First-principles data

crystal & symmetry & system & method & result & measured \\
\hline
InGaPAs & Cm & (010) surface, 4.1 Å film & HSE06@PBE & theoretical band gap Eg 2.3 eV & - \\
CoPdNi & I4mm & - & EAM (force field) & lowest ω_opt(Γ) (< 0 if imaginary) 136.6 1/cm & - \\
WMoS3Te & P3m1 & neutral S interstitial, 36-atom cell & PBE+D3(BJ) & theoretical electronic gap between occupied and empty levels 0.000 eV & - \\
(100)-oriented t-HfO₂ surface & - & 5.4 Å thick layer & PBE & electron affinity χ 2.2 eV & HfO2 (phase not stated): electron affinity 2.5 eV \\
(112̄0)-oriented CsCd₄P₃ surface & R3̄m & 10.9 Å thick layer & HSE06 & theoretical smallest direct gap 0.799 eV & - \\
(001)-oriented η-AuSn₄ surface & Ccce & 6.5 Å thick layer & PET-OMat-S (machine-learned potential) & surface formation energy 0.4 J m⁻² & - \\
Y₂Ni₂Ge & - & (100) thin film, approximately 8 Å thick, indexed in the unit cell of the ordered structure & r2SCAN & WF 3.5 eV & - \\
ZnTe & F-43m & (110) surface, 6.6 Å film & PBE & ionisation energy 5.3 eV & ionisation energy 5.76 eV ((110) face) \\